{"compound": "Ca₂N", "space_group": "R3̄m", "observed": "volume 24.02 Å³/atom (298 K, diffraction)", "method": "PBEsol", "volume [Å³ per atom]": 23.2}